{"compound": "monoclinic SnGe2O6", "space_group": "C2", "method": "SevenNet-l3i5 (machine-learned potential)", "incompressibility [GPa]": 30}
{"compound": "PtAs2", "space_group": "C2/c", "experimental value": "PtAs2 (cubic pyrite, Pa-3): bulk modulus = 224 GPa (powder, synchrotron X-ray diffraction in diamond anvil cell)", "method": "DFT (LDA)", "incompressibility [GPa]": 110}